First-principles data

monoclinic GaBAl<sub>4</sub>N<sub>6</sub> [#8] by PBEsol -> computed smallest direct gap 3.840 eV
hexagonal ScTlS<sub>2</sub> (scandium thallium sulfide) [#194], [0001], [1-100] shear strain component = +5.4% by r2SCAN -> m<sub>e</sub>* 0.95 m₀
tetragonal TiWTe<sub>8</sub> (titanium tungsten telluride) [#89], +1.2% biaxial strain parallel to (001) by MACE-MPA-0 (machine-learned potential) -> average volume per atom 29.6 Å³ per atom
Ni4MgSi [P-6m2] by SevenNet-l3i5 (machine-learned potential) -> average volume per atom 11.6 Å³ per atom
rhombohedral MgMn<sub>4</sub>S<sub>6</sub> (magnesium manganese sulfide) [#148], -3.6% (0001) biaxial strain, out-of-plane dimension fixed by PET-OMat-S (machine-learned potential) -> strain energy per atom 9.286 meV per atom, average in-plane stress (σ<sub>xx</sub> + σ<sub>yy</sub>)/2 (tensile > 0) -1.895 GPa
gray selenium (Se), uniaxial strain ε = +1.6% along [11-20] by PBE+D3(BJ) -> computed smallest direct gap 0.546 eV [lab value: unstrained Se (P3221): smallest direct gap 1.95 eV (at an unstated temperature)]
rhombohedral ordered Cd<sub>0.5</sub>Zn<sub>0.5</sub>Se<sub>0.5</sub>Te<sub>0.5</sub> [#160] by HSE06@PBE -> computed smallest direct gap 1.531 eV
rhombohedral ordered Ga<sub>0.5</sub>Al<sub>1.5</sub>O<sub>3</sub> [#148], +2% axial strain along [11-20] at fixed cross-section by PBE (remark: doubtful) -> hole effective mass (harmonic mean over directions) 1.924 m₀